compound	space group	system	expt.	theory	remark	result
Y2Te2S	R-3m	with the lattice vectors of Bi2Te2S	-	PBE+D3(BJ)	-	frequency of the lowest Γ-point optical mode (negative values denote imaginary frequencies) 47.94 cm^-1
trihafnium tetranitride	Fd-3m	-	Hf3N4 (I-43d): volume = 10.75 Å³/atom (diffraction)	rSCAN	-	mean atomic volume 13 Å³ per atom
NiAg	Cmmm	-	-	PBE	-	⟨vF⟩ 3.116 10⁵ m/s; highest spin magnetic moment among all atomic sites 0.343 μ_B
Pd3Ni4	R3m	AFM, alternating (11-20) planes	-	PBEsol	doubtful	density of states N(E) averaged over approximately EF ± 0.4 eV 1.855 states/eV per atom
zincblende carborundum	-	-	-	GFN1-xTB (tight binding)	-	total energy with respect to the R3m structure -587.6 meV/atom
ZnSn5O6	P4mm	-	-	PBE+D3(BJ)	-	crystallographic density Dx 6.041 g/cc; mean nearest-neighbor separation 2.185 Å; lattice parameter a 3.863 Å; unit-cell parameter c 13.91 Å; average Zn-site bond length (4 nearest neighbors) 2.004 Å
hafnium nitride bromide	R-3m	with the lattice vectors of HfNCl	-	PBE+D3(BJ)	-	hole effective mass (harmonic mean over directions) 0.572 m_0
NaLiTa2O6	R32	uniaxial strain ∥ [1-100]: +3%	-	HSE06@PBE	-	calculated energy band gap 4.7 eV
aluminium antimonide	-	+3% (001) biaxial strain, out-of-plane dimension fixed	unstrained AlSb (F-43m): electron mass = 0.3 m_e (approximate)	PW91	doubtful: the result may have an error that comes from the set-up or the analysis	average electron effective mass 0.06 m_0
In3AsSb2	I-4m2	-	-	MACE-MPA-0 (machine-learned potential)	without LO-TO splitting	top zone-centre optical mode 194 cm^-1
LaMn2NiIn6	Pmmn	-	-	PBE	-	ΔEf -0.1 eV per atom
AgAsSe2	R-3m	-	volume = 22.54 Å³/atom (diffraction)	SevenNet-l3i5 (machine-learned potential)	-	mean atomic volume 22 Å³ per atom
calcium diiodide	Pnnm	uniaxial strain ∥ [010]: +1.6%	-	PET-MAD-S 1.6 (machine-learned potential)	-	mean atomic volume 42 Å³ per atom
Ir2NiCuAl4	Cmmm	+1.2% uniaxial strain along [010]	-	PBE	-	density of states N(E) averaged over approximately EF ± 0.2 eV 0.329 states/eV per atom; E_strain 0.690 meV/atom; uniaxial stress σ (positive in tension) 1.211 GPa
ZnSnO2	P4mm	under an applied pressure of 2 GPa	-	PBE+D3(BJ)	-	ΔV/V -7.102 %
tantalum diarsenide	I4/mmm	-	-	LDA	doubtful: it includes the strain energy of another functional's geometry	ΔEf -0.3 eV per atom
hexagonal close-packed iridium	-	-	Ir (fcc, Fm-3m): shear modulus = 210 GPa, Young's modulus = 528 GPa	PET-OMat-S (machine-learned potential)	-	Hill shear modulus 121.6 GPa; isotropic Young's modulus in the Voigt–Reuss–Hill (VRH) scheme 325.5 GPa; total energy with respect to the face-centered cubic phase 80.99 meV/atom
Sn4S5Se3	P3m1	ε_biax = +3% in the (0001) plane	-	PBE+D3(BJ)	-	lattice parameter a 3.838 Å; unit-cell parameter c 22.96 Å; crystallographic density Dx 4.946 g/cc; mean nearest-neighbor separation 2.662 Å; shortest Se–neighbor distance in the first coordination shell 2.719 Å; longest Se–X distance (X = first-shell neighbor) 2.729 Å
wurtzite aluminum monophosphide	-	-	AlP (zincblende, F-43m): static permittivity = 9.8	r²SCAN+D3(BJ)	-	static k value 10
Li3AgV2F12	P1	-	-	PBE+U	-	highest spin magnetic moment among all atomic sites 0.990 μ_B
WCrB8	C2/m	-1.5% biaxial strain in the (100) plane	-	PET-OMat-S (machine-learned potential)	-	E_strain 7.352 meV/atom; mean in-plane stress σ∥ (positive = tensile) -9.907 GPa
InBNP	P-6m2	-	-	LDA	-	mean atomic volume 17 Å³ per atom
vanadyl molybdate	I4mm	-	VMoO5 (P4/n): volume = 13.30 Å³/atom (diffraction)	PET-MAD-S 1.6 (machine-learned potential)	-	mean atomic volume 16 Å³ per atom
chromium orthoniobate	Cmmm	AFM, alternating (010) planes	-	HSE06	-	highest spin magnetic moment among all atomic sites 2.467 μ_B
Mn2HgSn	Pmmm	ε_biax = +1.5% in the (100) plane	-	PBE	-	density of states N(E) averaged over approximately EF ± 0.4 eV 0.674 states/eV per atom; highest spin magnetic moment among all atomic sites 3.546 μ_B; E_strain 2.406 meV/atom; mean in-plane stress σ∥ (positive = tensile) 1.383 GPa
Cu2InAlO4	C2/m	-	-	AM05+U	doubtful	hole effective mass (harmonic mean over directions) 2.181 m_0
caesium hexafluorobismuthate	R-3	-	c = 8.274 Å (powder X-ray diffraction)	PBE	-	crystallographic density Dx 4.457 g/cc; mean nearest-neighbor separation 2.183 Å; unit-cell parameter c 8.528 Å; average Bi-site bond length (6 nearest neighbors) 2.037 Å
Sn2CGe	R3m	-	-	SevenNet-l3i5 (machine-learned potential)	-	ΔEf 0.4 eV per atom
HfV2C3	C2/m	-	-	SevenNet-l3i5 (machine-learned potential)	-	mean atomic volume 10 Å³ per atom
diantimony tritelluride	R-3m	-	formation enthalpy = -0.117 eV/atom (rhombohedral, 298 K)	PBE+D3(BJ)	-	ΔEf -0.1 eV per atom
Pb8S3Se5	C2/m	-	-	PW91	-	calculated minimum direct band gap 0.553 eV
InGaN2	Pmn21	ε_biax = +2% in the (001) plane	-	GLLB-SC	-	hole effective mass (harmonic mean over directions) 0.220 m_0